compound  space group  system  measured  functional  remark  result
monoclinic NbPt3S6Se2  P2/m  -  -  GFN1-xTB (tight binding)  -  volume 17 Å³/atom
cubic intermetallic Y4OsCo6Sn6  Im-3m  -  -  PBE  -  lattice constant a 8.583 Å
CuPt-ordered InGaAs2  -  ε_[0001] = +1.5%, uniaxial  -  SevenNet-0+D3(BJ) (machine-learned potential)  -  energy relative to the unstrained cell 1.274 meV/atom; uniaxial stress, positive in tension 1.089 GPa
hexagonal intermetallic AlZn  P-6m2  -  -  PET-OMAD-S (machine-learned potential)  without LO-TO splitting  highest zone-center phonon frequency 273 cm-1
L11 NiCu  -  +2% isotropic strain within the (0001) plane  -  PBEsol  -  calculated band gap 0.0 eV
Hf3Zr3CN5  Cm  +2% uniaxial strain along [100]  -  PBE  -  longest distance from N to its first shell of neighbours 2.374 Å; mean transverse strain -0.481 %
spinel cobalt chromite  Fd-3m  -  a = 8.332 Å (spinel, X-ray diffraction), density = 5.14 g/cm³ (cubic)  PBEsol  -  lattice constant a 8.305 Å; density 5.263 g/cm³; mean distance to the nearest neighbour 1.966 Å; shortest distance from Co to its first shell of neighbours 1.957 Å; longest distance from Co to its first shell of neighbours 1.957 Å
tetragonal Pb2HfSnO6 (lead hafnium tin oxide)  P4/m  -  -  HSE06@PBE  -  calculated band gap 3.4 eV
monoclinic Ga3Al3NAs5  Pm  ε_[001] = -1.2%, uniaxial  -  PBEsol  -  longest distance from Al to its first shell of neighbours 2.411 Å; mean transverse strain 0.338 %
CsTiOSe  Pmm2  -  -  SevenNet-0 (machine-learned potential)  -  formation energy -1.7 eV/atom
tetragonal intermetallic FeCoNiPt  P4/mmm  -  -  MACE-MPA-0 (machine-learned potential)  -  shear modulus (Hill average) 102.4 GPa; Young's modulus (Hill average) 264.5 GPa; elastic constant C11 293.4 GPa; elastic constant C12 164.6 GPa; elastic constant C13 165.9 GPa; elastic constant C33 325.8 GPa
FeVN2Cl2  P-6m2  +1% uniaxial strain along [1-100]  -  rev-vdW-DF2  -  density of states within about 0.2 eV of the Fermi level 0.449 states/eV per atom; spin polarisation near the Fermi level 18.21 %; largest spin moment on one atom 3.404 μB; energy relative to the unstrained cell 0.688 meV/atom; uniaxial stress, positive in tension 1.509 GPa
hexagonal MnFeAs (manganese iron arsenide)  P-62m  +1.5% isotropic strain within the (10-10) plane  unstrained MnFeAs (Cu2Sb type, P4/nmm): ordered moment = 3.6 μB (for Mn, M(II) site, mainly Mn)  PBE  -  largest spin moment on one atom 3.030 μB; energy relative to the unstrained cell 4.493 meV/atom; mean in-plane stress, positive in tension 3.541 GPa
tetragonal Ge2STe  P4/mmm  -  -  rVV10  -  volume 25 Å³/atom
bismuth trichloride  -  two-dimensional structure  -  HSE06  -  electron affinity 4.2 eV
hexagonal KSrCO3F  P-6m2  ε_[0001] = +0.75%, uniaxial  unstrained KSrCO3F (P-6m2): volume = 16.07 Å³/atom (293 K, diffraction)  PBEsol  -  volume 16 Å³/atom
monoclinic CoNiO2 (cobalt nickel oxide)  C2/m  -  -  PBEsol  -  volume 9 Å³/atom
c-zirconium dioxide  -  under 3 GPa  ZrO2 (cubic, Fm-3m) at ambient pressure: density = 5.89 g/cm³ (single crystal, synthetic gem cubic zirconia); ZrO2 (fluorite, Fm-3m) at ambient pressure: a = 5.08 Å  PBE  -  lattice constant a 5.097 Å; density 6.180 g/cm³; mean distance to the nearest neighbour 2.207 Å; shortest distance from Zr to its first shell of neighbours 2.207 Å; longest distance from Zr to its first shell of neighbours 2.207 Å; change in volume -1.232 %
hexagonal intermetallic Au2In  P63/mmc  under 10 GPa  -  PBEsol+SOC  -  density of states within about 0.2 eV of the Fermi level 0.229 states/eV per atom
cubic Ba2BiTaO6  Fm-3m  -  -  PET-MAD-S 1.6+D3(BJ) (machine-learned potential)  -  lowest optical phonon at the zone centre (negative if imaginary) -143.3 cm⁻¹
tetragonal La3BiO4Cl4  I4mm  -  -  PBE  -  hole mass (harmonic mean over directions) 2.204 m_e
rhombohedral hafnium monocarbide  R3m  +2.4% isotropic strain within the (11-20) plane  -  PBEsol  -  strain normal to the (11-20) plane -2.635 %
Sc2Y2AlN5  R3m  at 10 GPa  -  PBEsol  -  lattice constant a 3.181 Å; lattice constant c 38.70 Å; density 5.358 g/cm³; mean distance to the nearest neighbour 2.217 Å; shortest distance from Sc to its first shell of neighbours 2.217 Å; longest distance from Sc to its first shell of neighbours 2.232 Å
alpha-stannous oxide  -  -  -  r²SCAN+rVV10  without LO-TO splitting  highest zone-center phonon frequency 481 cm-1